Calculated properties

tantalum ruthenium phosphide (TaRuP) (Pnma, #62) by PBEsol => volume 13.8 Å³/atom
V2NbGa2 (P4/mbm), -2.4% uniaxial strain along [110] by HSE06 => volume 14.6 Å³/atom
W2Ru5Pt (Amm2) by PET-OMat-S (machine-learned potential) => volume 14.5 Å³/atom
rock-salt zinc(II) oxide (Fm-3m, #225) by r2SCAN => volume 9.8 Å³/atom; vs measured: ZnO (P63mc): volume = 11.90 Å³/atom (298 K, diffraction)
cesium sodium chloride (CsNa$_{4}$Cl$_{5}$) (Immm, #71) by HSE06 => volume 27.5 Å³/atom
phenanthrene (C$_{14}$H$_{10}$) by rVV10 => volume 9.4 Å³/atom; vs measured: volume = 10.09 Å³/atom (diffraction)
Hg2Cd4S3Se3 (P3m1) by r2SCAN => volume 27.4 Å³/atom
CsKH$_{2}$Br$_{4}$ (I422, #97) by OFR2 => volume 30.2 Å³/atom
CO$_{2}$ (carbon dioxide) (P4$_{2}$/mnm, #136), started as P41212 by rVV10 (remark: doubtful: two programs disagree under rVV10) => volume 14.0 Å³/atom; vs measured: CO2 (Pa-3): volume = 14.82 Å³/atom (150 K, diffraction)
MgHgZn$_{2}$Se$_{2}$S$_{2}$ (Cm, #8) by PET-OMat-S+D3(BJ) (machine-learned potential) => volume 23.3 Å³/atom
Mg$_{2}$Zn$_{2}$S$_{3}$Te (R3m, #160) by MACE-MPA-0+D3(BJ) (machine-learned potential) => volume 23.1 Å³/atom
IrSbS (P2$_{1}$/c, #14) by r2SCAN => volume 19.3 Å³/atom; vs measured: IrSbS (Pca21): volume = 18.23 Å³/atom (diffraction)